{"formula": "RbPrSe2", "sg": "R-3m, rhombohedral", "case": "under 2 GPa pressure", "experimental value": "RbPrSe2 (R-3m) at ambient pressure: volume = 32.34 Å³/atom (153 K, diffraction)", "xc": "PBEsol", "volume per atom [Å³/atom]": 30.0}
{"formula": "Au2CuAgIn4Te8", "sg": "Amm2, orthorhombic", "xc": "PBEsol", "volume per atom [Å³/atom]": 31.8}
{"formula": "Sc3AlN4", "sg": "R-3m, rhombohedral", "xc": "optB88-vdW", "volume per atom [Å³/atom]": 10.7}
{"formula": "C14H14N4Se6", "sg": "P-1", "xc": "r2SCAN+D3(BJ)-ATM", "volume per atom [Å³/atom]": 11.2}
{"formula": "YMnFeGe2", "sg": "I-4m2, tetragonal", "xc": "PBEsol", "volume per atom [Å³/atom]": 15.8}
{"formula": "BaPbAg2Te2F2", "sg": "P4mm, tetragonal", "xc": "LDA", "volume per atom [Å³/atom]": 22.1}
{"formula": "ZnMn2TiO6", "sg": "R3, rhombohedral", "xc": "r2SCAN", "volume per atom [Å³/atom]": 10.2}
{"formula": "HfTi2N3", "sg": "C2/m", "case": "-1% biaxial strain in the (010) plane", "xc": "r2SCAN", "volume per atom [Å³/atom]": 10.1}